DFT results

Within TASK, Rh4As4Te3S [Cm] is found to have a computed E$_{gap}$ of 0.00 eV.
scheelite-type CaMoO$_4$ was studied in HSE06, where its computed E$_{gap}$ equals 4.88 eV. In the lab, CaMoO4 (I41/a) shows a band gap of 3.79 eV (tetragonal scheelite, powder, UV-vis diffuse reflectance).
VWC [P31m] was studied in PBEsol+DMFT, where its computed E$_{gap}$ equals 0.00 eV.
Within PBEsol+DMFT, Fe2PtPd [P4/mmm] (+2.4% biaxial strain in the (001) plane, other dimensions held) is found to have a computed E$_{gap}$ of 0.00 eV.
Within r²SCAN0, Zr2N2O [I4/mmm] is found to have a computed E$_{gap}$ of 3.77 eV.
Within HSE12s, Ag$_5$Al [P-62m] is found to have a computed E$_{gap}$ of 0.00 eV.
BaB$_2$HfO$_6$ [R-3c] was studied in TASK, where its computed E$_{gap}$ equals 6.36 eV.
TiWSSe$_3$ [P3m1] was studied in r²SCAN+rVV10, where its computed E$_{gap}$ equals 0.00 eV.
Within HSE06, Ru2TaNbN4 [P3m1] is found to have a computed E$_{gap}$ of 0.00 eV.
Ag$_2$CdGeSe$_3$Te [Cm] (-0.8% isotropic strain within the (010) plane) was studied in mBJ, where its computed E$_{gap}$ equals 0.72 eV.
Within HSE06, CaRh$_2$GeP [I4mm] is found to have a computed E$_{gap}$ of 0.00 eV.
CsNaHgSe$_2$ [I-4m2] (fixed CsNaHgTe$_2$ cell) was studied in HSE06, where its computed E$_{gap}$ equals 1.24 eV.
CMo$_2$ [P-3m1] (-1.5% isotropic strain within the (10-10) plane) was studied in r²SCAN+rVV10, where its computed E$_{gap}$ equals 0.00 eV. Experimentally, unstrained CMo2 (hexagonal, L'3 type, P63/mmc) has a band gap of 0 eV (a metal, no gap).
Zn3TeS2 [I212121] (+3% biaxial strain in the (001) plane) was studied in r²SCAN+rVV10, where its computed E$_{gap}$ equals 1.21 eV.
Within r²SCAN+D3(BJ), TaOI$_2$ [C2/m] is found to have a computed E$_{gap}$ of 1.12 eV.
Within HSE06, LiZnSbO$_4$ [I-4] is found to have a computed E$_{gap}$ of 3.92 eV.
Within r2SCAN, Zn$_2$AlBiO$_6$ [R3] is found to have a computed E$_{gap}$ of 1.42 eV.
Within HSE06, CsNa2BN2 [I4/mmm] is found to have a computed E$_{gap}$ of 3.58 eV.
Sc$_4$S$_4$TeSe [C2/m] was studied in HISS+SOC, where its computed E$_{gap}$ equals 2.39 eV.
Within r²SCAN+SOC, Mo$_3$WO$_{12}$ [Cm] (+2.4% (001) biaxial strain, out-of-plane dimension fixed) is found to have a computed E$_{gap}$ of 1.88 eV.
Within HSE06, TaVB$_4$ [Immm] is found to have a computed E$_{gap}$ of 0.00 eV.
Au$_2$Al [P-62m] was studied in HISS, where its computed E$_{gap}$ equals 0.00 eV. In experiments on Au2Al (phase not stated), the band gap is 0 eV (metallic, no gap).
SnGeSTe [Pmn2$_1$] was studied in DD-RSH-CAM+SOC, where its computed E$_{gap}$ equals 0.88 eV.
La$_2$O$_2$BrI [P4mm] was studied in HSE06+D3(BJ), where its computed E$_{gap}$ equals 4.59 eV.